PBE gives the (11-20) surface of gamma-MoC [P-6m2] (5.8 Å film) a work function of 4.24 eV. Experimentally, MoC (phase not stated) has a work function of 3.8 eV.
optB88-vdW gives the (11-20) surface plane of ZnSiN2 [P3m1] (9.1 Å film) an ionisation energy of 5.33 eV.
PBEsol predicts that a neutral S vacancy in WMoSTe3 [P3m1] (under +2.4% of biaxial strain in the (0001) plane (on the ordered crystal's own axes), 24-atom cell, from the pure elements) (remark: doubtful: it includes the strain energy of another functional's geometry) has an energy of formation of 3.67 eV.
PW91 gives the (001) surface plane of alpha-ZnP2 (13.8 Å film) an E_vac − E_CBM of 3.57 eV.
PBE gives a neutral germanium vacancy defect (v_Ge) in Ru4GeSi3 [R3] (32-atom cell, from the pure elements) (remark: doubtful: it includes the strain energy of another functional's geometry) an energy of formation of 2.01 eV.
r2SCAN predicts that the (100) surface of NbNi3 [Pmmn] (8.4 Å film) has a work function of 4.76 eV.
MACE-MPA-0 (machine-learned potential) predicts that a 2D slab of Zn4Pb3GeO8 (remark: doubtful: the cell and its end members may not have kept one structure) has a mixing energy relative to isostructural ZnPbO2 and ZnGeO2 sheets of -30.18 meV per atom.
PBE predicts that GaAl4As5 [Imm2] has a lattice parameter along the a axis of 4.058 Å, a unit-cell parameter b of 20.28 Å, a lattice parameter c of 5.733 Å, a volumetric mass density of 3.887 g/cc, an average nearest-neighbor distance ⟨d_NN⟩ of 2.482 Å and a shortest interatomic distance of 2.480 Å.
PBEsol predicts that a substitutional sulfur impurity at the nitrogen site (S_N) (site 2 of 8) in Ge5SiN8 [Pm] (1 in 16) has a lattice parameter along the a axis of 8.153 Å, a unit-cell parameter b of 3.095 Å, a lattice parameter c of 8.134 Å, a mean dopant-site bond length (CN = 3) of 2.239 Å and a per-atom volume change ΔV/V_0 of 5.395 %.
PBEsol predicts that a (001) thin film of OsSe2 (about 9 Å thick, with Te for the outermost Se) has an E_vac − E_CBM of 4.40 eV.
PBEsol gives K5NaMnCl8 [Immm] a shear modulus (VRH average) of 9.83 GPa, a VRH-averaged elastic modulus E of 25.01 GPa, a highest Γ-point phonon frequency of the simulation cell of 202.4 cm-1, a maximum local spin moment of 4.348 μB, an E_mix (ref. Na6MnCl8 and K6MnCl8, both Fm-3m) of 9.981 meV per atom and a VRH Poisson's ratio of 0.272.
vdW-DF2 gives the (111) surface plane of cuprite Cu2O (4.9 Å film) an ionisation energy of 5.65 eV. In the lab, it shows an ionisation energy of 5.54 eV (cuprite, simple cubic, (111) face, 300 K, photoemission with 6 eV laser light).
RPBE predicts that the (110) surface plane of MoSi2-type Ti2Zn (8.5 Å film) has a work function of 3.30 eV.
HSE06@PBE predicts that the (11-20) surface plane of Ge3Si [R3m] (5.9 Å film, hydrogen-capped) has an E_vac − E_CBM of 2.87 eV.
PBEsol gives a substitutional copper impurity at the chromium site (Cu_Cr) in orthorhombic CrB (1 in 12) a substitution energy E_sub of 1.97 eV.
HSE06@PBE predicts that a neutral oxygen vacancy defect (v_O) (next to 1 Hf and 2 Sn) in HfSnO4 [Cmmm] (24-atom cell) has a calculated largest eigenvalue gap in the neighborhood of the Fermi level of 1.639 eV and a calculated gap between the highest occupied and lowest unoccupied levels of 1.639 eV.